Lu1 O4 Ta1 in P2/c by HSE06 -> optical dielectric constant 4.07, lowest optical phonon frequency at Γ 84 1/cm, highest zone-centre vibrational frequency including the LO shift 832 1/cm; vs measured: electronic permittivity = 4.18 (M'-type fergusonite, P2/a, ceramic, 300 K, infrared reflectivity fit)
GeWO5 in P-1 by r²SCANh -> optical dielectric constant 4.63, lowest optical phonon frequency at Γ 118 1/cm, highest zone-centre vibrational frequency including the LO shift 1022 1/cm
Ca1 O3 V1 in P2_1/c by HSE06, on the structure from r²SCAN+U -> optical dielectric constant 6.01
ordered PbZr0.5Ti0.5O3 in R3m by r²SCANh -> optical dielectric constant 5.77, lowest optical phonon frequency at Γ 32 1/cm, highest zone-centre vibrational frequency including the LO shift 817 1/cm; vs measured: PbZr0.5Ti0.5O3 (perovskite, P4mm): electronic permittivity = 5.64 (film, spectroscopic ellipsometry)
Ag7 Hg1 Nb7 O24 Zr1 in R3 by r²SCANh -> optical dielectric constant 5.52, lowest optical phonon frequency at Γ 54 1/cm, highest zone-centre vibrational frequency including the LO shift 898 1/cm
Bi1 F12 Na2 O3 Ta1 Ti2 in Cc by r²SCANh -> optical dielectric constant 2.72, lowest optical phonon frequency at Γ 31 1/cm, highest zone-centre vibrational frequency including the LO shift 957 1/cm
O3 W1 in P2_12_12_1 by r2SCAN -> optical dielectric constant 5.24, lowest optical phonon frequency at Γ 41 1/cm, highest zone-centre vibrational frequency including the LO shift 1076 1/cm, mean infrared-active phonon frequency 132 1/cm; vs measured: O3 W1 (P21/c): electronic permittivity = 5 (300 K)
Gd2CuO4 in I4/mmm by HSE06, on the structure from r²SCAN+U -> optical dielectric constant 4.69; vs measured: electronic permittivity = 5.9 (single crystal, in the basal plane, 300 K, infrared reflectance)
ZnSiO3 in R3c by r2SCAN -> optical dielectric constant 3.72, lowest optical phonon frequency at Γ 105 1/cm, highest zone-centre vibrational frequency including the LO shift 883 1/cm, mean infrared-active phonon frequency 137 1/cm
C1 F6 Hf2 N2 in P4_2/mcm by r²SCANh -> optical dielectric constant 2.71, lowest optical phonon frequency at Γ -18 1/cm, highest zone-centre vibrational frequency including the LO shift 2358 1/cm
Al3 As3 Be1 Se1 in Pmn2_1 by HSEsol -> optical dielectric constant 7.67, lowest optical phonon frequency at Γ 77 1/cm, highest zone-centre vibrational frequency including the LO shift 543 1/cm
ordered W0.5Mo0.5O3 in P-1 by r²SCAN+U -> optical dielectric constant 5.39, lowest optical phonon frequency at Γ 65 1/cm, highest zone-centre vibrational frequency including the LO shift 1047 1/cm, lowest IR-active phonon frequency 132 1/cm, static birefringence Δn(0) 4.01